Within DFT-r2SCAN, HfTi₆N₇ (No. 139) (biaxial ε∥ = -2%, (001) plane) is found to have a strain perpendicular to the (001) plane of 0.916 %.
Ga₅AlN₆ (No. 8) (biaxial ε∥ = -0.8%, (001) plane) was studied in DFT-PBEsol, where its elastic strain energy equals 1.699 meV/atom and its mean biaxial stress (tension positive) equals -2.933 GPa.
Within DFT-PBEsol, CoPdNi₂Ge₄ (No. 6) (biaxial ε∥ = -3.6%, (001) plane) is found to have a calculated energy band gap of 0.0 eV.
W₂MoReS₈ (No. 156) (biaxial ε∥ = -2.4%, (0001) plane) was studied in DFT (LDA), where its N(E) within ~0.4 eV of EF equals 0.207 states/eV per atom.
Within PET-OMAD-S (machine-learned potential), Cd₄Se₂STe (No. 25) (uniaxial ε_[100] = +3%, ε⊥ = 0) is found to have an elastic strain energy of 5.978 meV/atom and a σ_uniaxial (tensile > 0) of 2.177 GPa.
Within DFT-PBEsol, WSiC₂ (No. 115) (remark: without LO-TO splitting) is found to have a highest optical phonon frequency at Γ of 720 cm^-1.
Within DFT-r2SCAN, wurtzite ZnSe (P63mc) (remark: without LO-TO splitting) is found to have a highest optical phonon frequency at Γ of 214 cm^-1. Experiment gives ZnSe (zinc blende, F-43m) a highest zone-centre phonon of 205 cm⁻¹ (powder, 300 K, Raman scattering).
Cr₃TlB₄ (No. 47) was studied in PET-OMat-S (machine-learned potential) (remark: without LO-TO splitting), where its highest optical phonon frequency at Γ equals 895 cm^-1.
Ta2NbVO10 (Pm) was studied in DFT-HSE06, where its calculated smallest direct gap equals 3.017 eV.
Within DFT-PBE, La₃Co₄In₄ (No. 12) is found to have a cell parameter a of 15.51 Å, a b of 4.792 Å, a c-axis length of 6.689 Å and a conventional-cell β of 105.3 deg.
epsilon-titanium hydride was studied in PET-OMat-S (machine-learned potential), where its formation energy from the elements equals -0.5 eV atom⁻¹. When it is measured, the formation enthalpy is -144.3 kJ/mol (298.15 K).
An isolated sheet of CdTeMoO₆ (uniaxial ΔL/L0 = +3% along the in-plane direction orthogonal to a shortest lattice vector) was studied in DFT-r2SCAN, where its mean distance to the closest neighbouring atom equals 1.863 Å, its thickness between the outermost atoms equals 7.846 Å, its shortest O–neighbor distance in the first coordination shell equals 1.708 Å, its longest O bond length in the first coordination shell equals 1.886 Å and its transverse in-plane strain ε_trans equals -2.169 %.
Within DFT (LDA), CoNi₃Si₄ (No. 6) (in the unit cell of PtNi₃Si₄) is found to have a N(E) within ~0.2 eV of EF of 0.329 states/eV per atom.
barium manganese arsenide (No. 139) (ferromagnetic (001) planes stacked antiferromagnetically) was studied in DFT-PBE, where its V/N equals 20 Å³ per atom.
Within DFT (LDA), In₂Al₂SbAs₃ (No. 6) (remark: doubtful) is found to have a directionally averaged hole effective mass (harmonic mean) of 0.091 mₑ.
Within SevenNet-0 (machine-learned potential), KNaP2O6 (R3) is found to have a c44 of 35.15 GPa, a Poisson's ratio (Voigt–Reuss–Hill average) of 0.039, a longitudinal acoustic velocity (polycrystalline average) of 5.782 km/s, a speed of sound (shear waves, polycrystal) of 4.005 km/s and a Debye temperature (elastic) of 592.4 K.
Within DFT-r2SCAN, GaAl₂AsSb₂ (No. 156) is found to have a calculated energy band gap of 0.6 eV.
lead fluoride (No. 136) (under an applied pressure of 2.5 GPa) was studied in PET-OMAD-S+D3(BJ) (machine-learned potential) (remark: without LO-TO splitting), where its highest optical phonon frequency at Γ equals 401 cm^-1. Measurements on PbF2 (Fm-3m) at ambient pressure find a highest zone-centre phonon of 257 cm⁻¹ (300 K, Raman scattering).
Within DFT-PBE, Sn₃Si₅ (No. 15) (-1.2% [100] uniaxial strain) is found to have a V/N of 26 Å³ per atom.
chalcopyrite copper gallium sulfide was studied in CHGNet 0.3.0 (machine-learned potential), where its V/N equals 19 Å³ per atom. As measured, it has a volume of 18.72 Å³/atom (diffraction).
An isolated sheet of CrFeBr₆ was studied in DFT-PBEsol, where its ionization potential (IP) equals 6.4 eV.
Within DFT (LDA), SrCaCu₂Bi₄ (No. 99) (remark: doubtful) is found to have a N(E) within ~0.2 eV of EF of 0.428 states/eV per atom.
Within DFT-r2SCAN, CsLi₇Fe₂O₆ (No. 12) is found to have a total magnetic moment per atom of 0.0 μ_B/atom.
MgSnO₂ (No. 99) was studied in PBE+D3(BJ), where its V/N equals 17 Å³ per atom.